Calculated properties

Calculations on the Cd_In defect (site 2 of 2) in In5BN6 (space group P31m, No. 157) (substituted fraction x = 1/15) with LDA yield a substitution energy of 1.9 eV.
With PET-MAD-S 1.6 (machine-learned potential), we obtain for the Vac_In⁰ defect in rock-salt InN (32-atom supercell, In-rich conditions) a formation energy of 4.7 eV.
Calculations on the Ce_Si defect in beta-Si3N4 (substituted fraction x = 1/12) with PBEsol yield a lattice constant a of 7.745 Å, a lattice constant c of 2.986 Å, a mean distance from the doped site to its 4 nearest neighbours of 2.121 Å and a change in volume per atom of 6.306 %.
With PBE+D3, we obtain for the Ba_Sr defect in C15 Al2Sr (with 6.25% barium) a density of states within about 0.4 eV of the Fermi level of 0.492 states/eV per atom.
Calculations on a 2D form of PbHgTe2 (lead mercury telluride) (space group P3m1, No. 156) (1 ML) with HSE06@PBE yield a calculated smallest direct gap of 1.179 eV.
Measurements on Ni4Mo (I4/m) find a volume of 11.66 Å³/atom (diffraction). Calculations on β-Ni4Mo with vdW-DF2 yield a volume of 13 Å³ per atom.
Calculations on the La-In compound LaIn (space group I4/mmm, No. 139) with PET-OMat-S (machine-learned potential) yield a formation energy of -0.5 eV per atom.
With r2SCAN, we obtain for the B_C defect in Si3C (space group R-3m, No. 166) (substituted fraction x = 1/8) a density of states within about 0.4 eV of the Fermi level of 0.099 states/eV per atom.